Sn$_3$GeO$_8$ in Cmmm, No. 65, gallium incorporated on the tin sublattice (site 1 of 2), 1 of 6 replaced by r2SCAN -> unit cell dimension a 6.570 Å, unit-cell edge length b 6.616 Å, unit-cell parameter c 6.195 Å, mean dopant-site bond length (CN = 6) 1.999 Å, atomic volume change ΔΩ/Ω$_0$ -1.676 %
face-centered cubic cobalt metal by LDA -> electronic DOS in a window of about ±0.2 eV centered on the Fermi energy 1.231 states/eV per atom, average Fermi velocity 3.522 10⁵ m/s, DOS spin polarization near E$_F$ -72.09 %, largest single-site spin moment (m$_{max}$) 1.621 Bohr magnetons; vs observed: Co (cubic close-packed (fcc), nanocrystalline, Fm-3m): ordered moment = 1.8 μB (film, 21.6 nm, for Co, 300 K, SQUID magnetometry)
Sn$_2$SSe$_3$ in C2/m, No. 12 by PBE+D3(BJ) -> ΔH$_f$ -0.40 eV per atom
LaYAl$_4$ in F$\bar{4}$3m, No. 216 by PBE -> unit cell dimension a 8.022 Å
2H-niobium(IV) sulfide, 2D slab, 1-layer-thick film by LDA -> electronic DOS in a window of about ±0.2 eV centered on the Fermi energy 0.921 states/eV per atom
Al$_5$PAs$_3$Sb in R3m, No. 160 by LDA -> bulk modulus B$_0$ 72 GPa
AlFe$_2$Si in Fm$\bar{3}$m, No. 225 by PET-OMat-S (machine-learned potential) -> atomic volume 11.0 Å³ per atom
Sc$_2$Ge$_2$Te$_5$ in P$\bar{3}$m1, No. 164 by r2SCAN+rVV10 -> unit cell dimension a 4.169 Å, unit-cell parameter c 17.09 Å
GeIn$_2$Te$_4$, chlorine incorporated on the tellurium sublattice (6-fold site) in a sheet, with 25% chlorine by PBEsol (remark: doubtful) -> electron work function 4.43 eV
InGaSe$_2$ in P6$_3$mc, No. 186, 2D slab, 2-layer stack by PBE+D3(BJ) (remark: doubtful) -> valence band maximum below the vacuum level 5.41 eV
Al4SiO8 in C2/m, (001) surface, 14.8 Å film by PBEsol -> average nearest-neighbour interatomic distance 1.776 Å, distance between the top and bottom atomic planes of the slab 14.14 Å, shortest nearest-neighbor distance 1.731 Å
Mg2SnGeN4 in Pc by PBEsol -> theoretical E$_g$ 1.59 eV
Ge4Si in C2/m, (100) surface, 11.6 Å film, hydrogen-capped by GLLB-SC -> theoretical minimum direct energy gap 1.503 eV; vs observed: Si0.2Ge0.8 (hexagonal (lonsdaleite, 2H) random alloy, P63/mmc): band gap = 0.57 eV (nanostructure, 4 K, photoluminescence)
HgZnSe$_2$ in P6$_3$mc, No. 186 by PBEsol -> atomic volume 25.5 Å³ per atom
cubic perovskite BaMoO$_3$, neutral molybdenum vacancy, supercell of 40 atoms by PBEsol -> mean radial displacement of the defect's first coordination shell (positive outward) 0.141 Å, largest host-atom relaxation distance 0.141 Å
Zr$_2$SnPtS$_8$ in C2/m, No. 12, 2D slab, 1-layer-thick film by optB88-vdW -> cleaving energy 0.43 J/m^2